DFT results

Crystal & Symmetry & Method & Calculated electronic band gap [eV] & lab value \\
\hline
Sr$_{2}$(CN$_{2}$)Cl$_{2}$ & #12 & GW (G0W0@r2SCAN) & 6.6 & - \\
cobalt diphosphide & #205 & r²SCAN & 0.0 & CoP2 (P21/c): band gap 0.34 eV (powder, temperature dependence of resistivity) \\